DFT results

According to PET-OMat-S (machine-learned potential), TiNbO₄ (space group No. 65) (under uniaxial strain of +2% in the [001] direction) has a volume of 11.6 Å³ per atom.
At the HSE06 level, spinel Sn₃N₄ (space group No. 227) shows a calculated E_gap of 1.58 eV. Experimentally, it has a band gap of 1.6 eV (powder, soft X-ray absorption and emission spectroscopy).
At the LDA level, ordered Ge₀.₂Si₀.₈ (space group No. 160) (under uniaxial strain of +1% in the [0001] direction) shows a m_h* (harmonic average over directions) of 0.190 m_0.
According to TPSS, MnFePtNi (space group No. 47) (remark: not the ground state; doubtful: it includes the strain energy of another functional's geometry) has an E_form of -0.12 eV atom⁻¹.
At the PBE+D3(BJ) level, MoSSe (space group No. 156) shows a lattice parameter a of 3.210 Å, a length of lattice vector c of 24.78 Å, a density of 6.215 g/cm3 and a mean nearest-neighbor separation of 2.454 Å. Experimentally, MoSSe (P3m1) has a = 3.25 Å (film, 1 layer, 13 K, STM height profile).
According to r2SCAN, HfSiC₂ (space group No. 186) has a calculated lowest direct bandgap of 1.365 eV.
According to r2SCANh, Pb₃ZrHf₂O₉ (space group No. 38) has a calculated lowest direct bandgap of 4.005 eV.
At the PBE+D3 level, CaMgCl4 (space group C2/m) (+2% uniaxial strain along [010], other dimensions held) shows a calculated E_gap of 4.55 eV.
At the PBE+U level, Fe₂OF₃ (space group No. 63) (remark: not the ground state) shows a net magnetization of 1.50 Bohr magnetons per atom.
At the PBE level, In₂Al₄AsPSb₄ (space group No. 156) (applied [11̄00]–[112̄0] shear of +3.38%) shows a mean nearest-neighbor separation of 2.608 Å, a d_min(As–first shell) of 2.580 Å and a longest As–neighbour distance in the first coordination sphere of 2.675 Å.
According to HSE06, ordered Sc₀.₅Al₀.₅N (space group No. 123) (under biaxial strain of +2.4% in the (100) plane, other dimensions fixed) has a calculated E_gap of 1.81 eV.
According to WC, PbFe2HfO6 (space group R3) has a net magnetization of 0.00 Bohr magnetons per atom.
At the MACE-MPA-0+D3(BJ) (machine-learned potential) level, ordered In₀.₂₅Ga₀.₇₅Te₀.₂₅Se₀.₇₅ (space group No. 156) (under 6 GPa) (remark: without LO-TO splitting) shows a top zone-centre optical mode of 312 cm-1.
At the r2SCAN+D4 level, ordered Ga₀.₁₂₅Al₀.₈₇₅N (space group No. 25) (under uniaxial strain of +1.5% in the [001] direction) shows a volume of 10.5 Å³ per atom.
According to PBEsol, BaSrIrO₄ (space group No. 107) has a volume of 14.3 Å³ per atom.
According to PBE+D3(BJ), TiSSe (space group P-3m1) (-1% uniaxial strain along [1-100]) has a lattice parameter a of 3.388 Å, a length of lattice vector c of 11.43 Å, a density of 4.617 g/cm3, a mean nearest-neighbor separation of 2.468 Å, a d_min(Ti–first shell) of 2.414 Å and a longest Ti–neighbour distance in the first coordination sphere of 2.528 Å.
At the LDA level, W₂MoO₉ (space group No. 123) shows an E_form of -2.39 eV atom⁻¹.
According to PBEsol, hcp Ru (space group No. 194) has a N(E) within ~0.2 eV of E_F of 0.767 states/eV per atom and an average Fermi velocity of 6.984 10⁵ m/s.
At the MACE-MPA-0 (machine-learned potential) level, ordered In₀.₅GaAl₀.₅O₃ (space group No. 146) shows a volume of 10.3 Å³ per atom.
At the PBE level, Mn₃InC (space group No. 221) shows a N(E) within ~0.2 eV of E_F of 0.790 states/eV per atom, a spin polarisation near the Fermi level of -25.94 % and a largest local spin magnetic moment μ_spin of 2.973 μ_B.
According to LDA, Mo4S5Se3 (space group P3m1) (-1% biaxial strain in the (0001) plane) has a m_e* of 0.56 m_0.
According to PBE, Ba₂SrTi₃O₉ (space group No. 65) (under 20 GPa) has a m_e* of 0.52 m_0.
At the PBE+D3(BJ) level, TiMo3Se4Te4 (space group P3m1) (+1% biaxial strain in the (0001) plane) shows a volume of 22.4 Å³ per atom.
According to revPBE, BiVSe₄ (space group No. 65) (remark: doubtful: it includes the strain energy of another functional's geometry) has an E_form of -0.18 eV atom⁻¹.